| Compound | Symmetry | System | observed | Method | Cell volume per atom [Å³ per atom] |
|---|---|---|---|---|---|
| Zn2Cd2CaTe5 | Imm2 | - | - | PET-OMat-S (machine-learned potential) | 35.0 |
| Co2MnVTa2 | C2/m | - | - | optPBE-vdW | 13.4 |
| Al3IrNb2 | P63/mmc | - | - | r2SCAN+rVV10 | 15.4 |
| Zn2Pd3Hf | P4/mmm | - | - | r2SCAN+D3(BJ) | 15.3 |
| PdLu | Cmcm | - | PdLu (Pm-3m): volume 20.04 Å³/atom (diffraction) | PET-MAD-S 1.6 (machine-learned potential) | 20.8 |
| Al6SbAs5 | Cm | - | - | HSE06 hybrid DFT | 24.7 |
| AlAgRbF6 | C2 | - | - | DFT (PBEsol) | 17.0 |
| Cu2MoBr6 | R-3 | +2.4% biaxial strain in the (0001) plane | - | HSE06+D3(BJ) | 25.4 |